{"compound": "hexagonal Mn3Sn", "space_group": "P63/mmc", "method": "r²SCAN", "bulk modulus [GPa]": 58, "lab value": "bulk modulus = 64.5 GPa (hexagonal kagome, antiferromagnetic, single crystal, 300 K, resonant ultrasound spectroscopy)"}